DFT results

Compound; Symmetry; experimental value; Method; Atomic volume [Å^3/atom]
triclinic Au5Sn; P-1, #2; Au5Sn (R32): volume = 17.88 Å³/atom (diffraction); r2SCAN meta-GGA; 18.5